Simulation summary

We ran PBEsol on TiTa (P-6m2) and found that its enthalpy of formation is 0.16 eV/atom.
When SrCaHfSnO6 (F-43m) is calculated with PBEsol, the CBM effective mass is 0.35 mₑ.
When Sc2AlN3 (Immm) is calculated with PET-OMAD-S (machine-learned potential), the atomic volume is 10.3 A^3/atom.
We ran PBE on InAlN2 (Pmn21) (at 6 GPa) (remark: without LO-TO splitting) and found that its highest optical phonon frequency at Γ is 740 cm⁻¹.
When ordered ZnSe0.75Te0.25 (P3m1) is calculated with SevenNet-0+D3(BJ) (machine-learned potential), the min. optical phonon freq. at Γ (imag. as negative) is 33.96 cm⁻¹.
When Pb2ZrNbO6 (P4/mmm) (P4/mmm before relaxation) is calculated with PBE (remark: doubtful: it includes the strain energy of another functional's geometry), the enthalpy of formation is -2.20 eV/atom.
When γ-CuTi-type ZrAg is calculated with r²SCAN, the theoretical density is 8.261 g/cm³, the mean nearest-neighbour (NN) spacing is 2.908 Å, the a is 3.480 Å, the unit-cell edge length c is 6.609 Å and the Zr-site bond length averaged over the 12 nearest neighbours is 3.145 Å. Measurements on it find a = 3.471, c = 6.603 Å (B11).
We ran PBEsol on TiNbAlC (P-6m2) (+0.8% equibiaxial strain in (0001)) and found that its average DOS within approximately ±0.2 eV of the Fermi level is 0.354 states/eV per atom, its strain energy E_s is 1.854 meV/atom and its avg. in-plane stress (+ = tension) is 2.843 GPa.
We ran PBEsol on bcc Fe (Im-3m) and found that its average DOS within approximately ±0.2 eV of the Fermi level is 0.954 states/eV per atom, its mean magnitude of the group velocity on the Fermi surface is 4.144 10⁵ m/s, its spin polarization around the Fermi energy is 44.33 %, its VRH shear modulus G is 102.8 GPa, its Hill-averaged Young's modulus is 268.1 GPa and its single-crystal elastic constant C11 is 327.1 GPa. Measurements on it find a shear modulus of 82.2 GPa (averaged from the elastic constants by Kröner's method, at room temperature, by resonant ultrasound spectroscopy, on a single crystal), a Young's modulus of 206 GPa (293 K) and a C11 of 237 GPa (α, single crystal).
When Tb2PrNi3 (Pnma) is calculated with PBE, the a is 21.38 Å, the unit-cell edge length b is 4.241 Å and the unit-cell edge length c is 5.506 Å.
We ran PET-OMat-S (machine-learned potential) on Ba2FeSnO6 (P4/mmm) (uniaxial strain ∥ [001]: -2.25%, transverse dimensions constant) and found that its strain energy E_s is 5.071 meV/atom and its tension-positive uniaxial stress is -5.327 GPa.
When Ru4GeSi3 (R3) (-4.5% biaxial strain in the (0001) plane) is calculated with PET-OMat-S (machine-learned potential), the atomic volume is 12.9 A^3/atom.
When VTiO4 (Cmmm) (lattice fixed to that of GeTiO4) is calculated with r²SCAN, the average DOS within approximately ±0.2 eV of the Fermi level is 0.457 states/eV per atom, the spin polarization around the Fermi energy is 100 % and the maximum spin magnetic moment on a single atom is 0.813 Bohr magnetons.
We ran PBEsol on Li2RhScO4 (P-3m1) and found that its atomic volume is 12.0 A^3/atom.
We ran PBEsol on scrutinyite-type tin(IV) oxide ((010) in-plane biaxial strain of +2%, no out-of-plane cell relaxation) and found that its mean nearest-neighbour (NN) spacing is 2.071 Å, its shortest O–X distance (X in the first shell) is 2.071 Å and its distance from O to its farthest first-shell neighbor is 2.130 Å.
We ran PBEsol on ordered In0.6Ga0.4P (R3m) (uniaxial strain ε = -0.75% along [11-20]) and found that its atomic volume is 23.2 A^3/atom.
When half-Heusler TiPtGe (F-43m) (-0.8% equibiaxial strain in (001)) is calculated with HSE06, the theoretical lowest direct bandgap is 2.618 eV.
We ran LDA+SOC on a two-dimensional structure of bismuth triselenide (under an in-plane biaxial strain of +2%) and found that its theoretical E_g is 0.34 eV.
When Zr2HfO6 (P-3m1) is calculated with r²SCAN, the CBM effective mass is 0.96 mₑ.
When Mg3Al2O6 (R3m) ((0001) in-plane biaxial strain of +1.6%, no out-of-plane cell relaxation) is calculated with PBEsol, the CBM effective mass is 0.33 mₑ.
We ran r2SCAN+D3(BJ)-ATM on VPt3SSe7 (P3m1) and found that its average DOS within approximately ±0.4 eV of the Fermi level is 0.337 states/eV per atom, its spin polarization around the Fermi energy is 59.68 % and its maximum spin magnetic moment on a single atom is 1.610 Bohr magnetons.
When LaZn2 (P6/mmm) is calculated with PBE+D3, the atomic volume is 22.1 A^3/atom. In the lab, LaZn2 (Imma) shows a volume of 23.00 Å³/atom (diffraction).
When ScVSn2 (Pmn2_1) (FM spin arrangement) is calculated with r²SCAN (remark: doubtful: it includes the strain energy of another functional's geometry), the enthalpy of formation is -0.19 eV/atom.
When CuGaOSe (R3m) is calculated with WC, the average DOS within approximately ±0.2 eV of the Fermi level is 0.418 states/eV per atom and the mean magnitude of the group velocity on the Fermi surface is 3.018 10⁵ m/s.